* hexagonal HfWN2 (#187), under uniaxial strain of -1.5% in the [1-100] direction: PBE density of states N(E) averaged over approximately E_F ± 0.2 eV 0.341 states/eV per atom
* tetragonal Ba2ZrPbO6 (#123), -1.2% (001) biaxial strain: SevenNet-l3i5 (machine-learned potential) (remark: without LO-TO splitting) highest-frequency Γ mode without LO–TO splitting 628 1/cm
* BAlP2 (R3m): LDA CBM effective mass 0.32 m0
* LaBiAl2O6 (R32), +0.75% biaxial strain in the (0001) plane: PBE average volume per atom 11.2 Å³ per atom
* tetragonal Na2SnPbI6 (#123): PBE0@PBE calculated minimum direct band gap 1.570 eV
* pre-perovskite lead titanate, under uniaxial strain of +2% in the [001] direction, other dimensions fixed: PBE harmonic mean of the directional hole effective masses 1.184 m0, energy relative to the unstrained structure 3.302 meV atom⁻¹, uniaxial normal stress (compression negative) 3.380 GPa
* orthorhombic BaZrGe2 (#31), under uniaxial strain of +2% in the [010] direction: rSCAN density of states N(E) averaged over approximately E_F ± 0.2 eV 0.530 states/eV per atom
* monoclinic AuGaSSe (#8): PBEsol+D3(BJ) Fermi velocity averaged over the Fermi surface 2.670 10⁵ m/s
* gamma-TiCu (P4/nmm), -0.75% biaxial strain in the (110) plane: EAM (force field) energy relative to the unstrained structure 1.106 meV atom⁻¹, mean in-plane stress σ_∥ (positive = tensile) -1.700 GPa
* hexagonal Ti3Ir3GeSi2 (#174), +1% (0001) biaxial strain: PBEsol density of states N(E) averaged over approximately E_F ± 0.2 eV 0.800 states/eV per atom, energy relative to the unstrained structure 3.787 meV atom⁻¹, mean in-plane stress σ_∥ (positive = tensile) 4.181 GPa
* cubic barium titanate: RPBE average volume per atom 13.4 Å³ per atom; vs expt.: volume 12.87 Å³/atom (diffraction)
* tetragonal ordered Ga0.5Al0.5As (#115), -3% (001) biaxial strain: PBEsol (remark: without LO-TO splitting) highest-frequency Γ mode without LO–TO splitting 404 1/cm